Simulation summary

Compound & Symmetry & Case & Method & Remark & Electron effective mass [m_0] & experiment \\
\hline
ordered GaTe0.5Se0.5 & C2/m, #12 & - & HSE12 & - & 0.30 & - \\
GeBi2S2Te2 & R3m, #160 & - & DFT-r2SCAN & doubtful & 0.22 & - \\
Cs5KH4F2 & C2/m, #12 & - & DFT-r2SCAN & doubtful & 0.71 & - \\
ordered Mg0.25Hg0.75S & P-43m, #215 & - & DFT-PBEsol & - & 0.05 & - \\
CdI2-type CaI2 & P-3m1 & sheet, 1 layer & MGGAC & - & 0.66 & - \\
ScOBr & Pmmn & sheet, 1 layer & r²SCAN+D3(BJ) & - & 1.11 & - \\
SrTi3O7 & P21/m, #11 & - & DFT-r2SCAN & - & 1.71 & - \\
MgCd4SeTe4 & Cm, #8 & - & DFT-PBEsol & - & 0.08 & - \\
BaSr3Sb2O & I4mm & - & DFT-PBEsol & - & 0.17 & - \\
RbBeF3 & P212121, #19 & - & DFT-r2SCAN & - & 0.57 & - \\
Cd4I5Br3 & Pm & - & rVV10 & doubtful: it relaxed to a cell whose proportions differ from the given one's by over 8% & 0.21 & - \\
CuInS2 & Pnma, #62 & - & DFT-PBEsol & doubtful: the gap is so narrow that the bands may be inverted & 0.06 & CuInS2 (I-42d): electron mass = 0.16 m_e \\